Computed values

Calculations on AgAs2Ga3Se2 (P-4m2, tetragonal) (+2.4% biaxial strain in the (110) plane) with PET-MAD-S 1.6+D3(BJ) (machine-learned potential) (remark: without LO-TO splitting) yield a top optical phonon of 271 cm⁻¹. Calculations on GeO2 (I41/amd) with PBEsol (remark: without LO-TO splitting) yield a top optical phonon of 797 cm⁻¹. In experiments on GeO2 (rutile, P42/mnm), the highest zone-centre phonon is 870 cm⁻¹ (single crystal, B2g, Raman). With PET-OMat-S (machine-learned potential), we obtain for Ca2CuO3 (dicalcium cuprate) (Immm, orthorhombic) (-3% uniaxial strain along [100], other dimensions held) (remark: without LO-TO splitting) a top optical phonon of 629 cm⁻¹. Experimentally, unstrained Ca2CuO3 (Immm) has a highest zone-centre phonon of 670 cm⁻¹ (powder, FTIR transmission). Calculations on AlAuIrZr (F-43m, cubic) with HSE06 (remark: without LO-TO splitting) yield a top optical phonon of 236 cm⁻¹. With PET-OMat-S (machine-learned potential), we obtain for IrSnTe (P21/c, monoclinic) (-3% biaxial strain in the (001) plane) (remark: without LO-TO splitting) a top optical phonon of 235 cm⁻¹. With PET-OMat-S (machine-learned potential), we obtain for BaLaZn4 (P6/mmm, hexagonal) (remark: without LO-TO splitting) a top optical phonon of 137 cm⁻¹. With PBEsol, we obtain for CdMgS5Zn3 (R3m, rhombohedral) (+1% uniaxial strain along [1-100]) (remark: without LO-TO splitting) a top optical phonon of 387 cm⁻¹. Calculations on I4InK2Na (P2/m, monoclinic) (+0.75% uniaxial strain along [010]) with PBEsol (remark: without LO-TO splitting) yield a top optical phonon of 131 cm⁻¹.